First-principles data

formula  space group  method  result  experiment
Si6ICl2  #12  hybrid DFT (HSE06)  calculated minimum direct energy gap 2.26 eV  -
SrTiGeO5  P21/c  hybrid DFT (HSE06)  calculated minimum direct energy gap 4.72 eV  -
VPtAl  #216  DFT (PBE)  V/N 17.0 Å³/atom  -
Mg2CuAl3  P63/mmc  DFT (r2SCAN)  hyperbolic window width ΔE 0.00 eV; C* value in CIELAB colour space 1; lightness index L* 90; CIELAB a* 0.00; b* component in CIE L*a*b* color space -1; minimum plasma energy over polarizations 4.26 eV  -
marcasite-type ruthenium diphosphide  -  PET-OMAD, Reuss's bound at 300 K (on a structure that the potential relaxed and DFT didn't)  MLIP-predicted bulk modulus (Reuss average) at 300 K 174 GPa  -
wurtzite ZnSe  P63mc  hybrid DFT (HSE06)  V/N 23.2 Å³/atom  volume 22.39 Å³/atom (diffraction)
YGeSbO6  #149  a calculation of effective masses (r2SCAN on HSE06's structure, without spin-orbit coupling)  ⟨mh*⟩ 4.62 m₀; electron effective mass for density of states calculations 0.43 m₀; electron effective mass in the lightest direction 0.40 m₀; maximum directional electron effective mass 0.51 m₀; splitting between the lowest and next conduction bands at the conduction band minimum 2.76 eV; hole DOS mass 14.20 m₀  -
MoP3  #11  DFT (r2SCAN)  V/N 16.5 Å³/atom  -